Calculated properties

| Formula | Symmetry | Case | observed | Theory | Remark | Result |
|---|---|---|---|---|---|---|
| Sn₂Si₄C₃Ge₃ | Pmm2 | under biaxial strain of +2% in the (010) plane, other dimensions fixed | - | MACE-MPA-0 (machine-learned potential) | - | energy relative to the unstrained cell 9.043 meV/atom; mean in-plane stress, positive in tension 3.907 GPa |
| LuVAsO | Pmma | - | - | r2SCAN+D3(BJ) | - | volume 17.6 Å³ per atom |
| chalcopyrite copper aluminum diselenide | - | under biaxial strain of -1.5% in the (100) plane | unstrained CuAlSe2 (I-42d): volume = 21.54 Å³/atom (diffraction) | DFT (LDA) | - | volume 21.0 Å³ per atom |
| Ba2PtNiS6 | Fm-3m | at 2 GPa | - | DFT-PBEsol | - | volume 20.0 Å³ per atom |
| K₂SrPbI₆ | Fm3̄m | lattice parameters set to K₂CaPbI₆ values | - | DFT-HSE06 | - | mean distance to the nearest neighbour 3.378 Å; mean distance from the Sr site to its 6 nearest neighbours 3.144 Å |
| FeCoPd₂ | Pmmm | - | - | EAM (force field) | - | shear modulus (Hill average) 59.01 GPa; Young's modulus (Hill average) 160.1 GPa; Poisson's ratio (Hill average) 0.356; longitudinal speed of sound in a polycrystal 5.076 km/s; transverse speed of sound in a polycrystal 2.397 km/s; elastic Debye temperature 339.4 K |
| CrNi₃S₆ | R3̄ | lattice parameters set to CrMn₃S₆ values | - | DFT-PBEsol | - | magnetic moment 0.17 μB per atom |
| KAgC₂N₂ | R3̄m | - | - | WC | - | theoretical band gap 3.67 eV |
| EuAg₂Ga₂ | I4/mmm | - | - | PET-OMat-S (machine-learned potential) | - | volume 21.5 Å³ per atom |
| AuCu | Pm3̄m | under biaxial strain of +1.2% in the (001) plane | - | DFT-HSE06 | - | theoretical band gap 0.00 eV |
| HfTa₂TiO₈ | P2/m | - | - | DFT-r2SCAN | - | density 8.411 g/cm³; mean distance to the nearest neighbour 2.006 Å; lattice constant a 4.791 Å; lattice constant b 3.098 Å; lattice constant c 9.529 Å; β of the conventional cell 90.78 ° |
| ordered Cs₁.₅Na₁.₅Sb | P3m1 | - | - | PBEsol+D3(BJ) | doubtful: the gap is so narrow that the bands may be crossed or inverted | theoretical band gap 0.14 eV |